GaPO4 [I-4] by hybrid DFT (HSE06) -> calculated bandgap energy 6.73 eV [expt.: GaPO4 (P3121): band gap = 7.1 eV]
NbTaSe2Te2 [Cm], freestanding sheet, 2 layers by DFT-LDA -> calculated bandgap energy 0.00 eV
InSb3SeTe5 [Pm] by optB88-vdW -> calculated bandgap energy 0.00 eV
MnFeGaAs [P21], (001) surface, 9.4 Å film by DFT (PBEsol) (remark: doubtful) -> calculated bandgap energy 0.00 eV
Al6Co2RhRu3 [Cmmm] by WC -> calculated bandgap energy 0.00 eV
Ga4Te2SeS [Cm] by rev-vdW-DF2 -> calculated bandgap energy 0.40 eV
ordered Cd0.8Zn0.2Te [Imm2], (100) surface plane, 4.6 Å film by DFT (PBEsol) -> calculated bandgap energy 2.25 eV [expt.: Cd0.8Zn0.2Te (alloy, F-43m): optical gap = 1.57 eV (300 K, transmission cut-on energy, optical transmission)]
Al2Ni2Co [Imm2] by DFT (PBE) -> calculated bandgap energy 0.00 eV
AlGa2P3 [Imm2], (100) surface plane, 7.7 Å film by DFT (PBEsol) -> calculated bandgap energy 1.18 eV
Pb2O3 [P2_1/c], (010) surface plane, 5.8 Å film by HSE06@PBE -> calculated bandgap energy 2.20 eV
SnS2 [I-42d] by GLLB-SC -> calculated bandgap energy 3.58 eV [expt.: SnS2 (P-3m1): band gap = 2.28 eV (single crystal, XPS and inverse photoemission)]
ZrTiV2Co4Si4 [Pm] by DFT (PBE) -> calculated bandgap energy 0.00 eV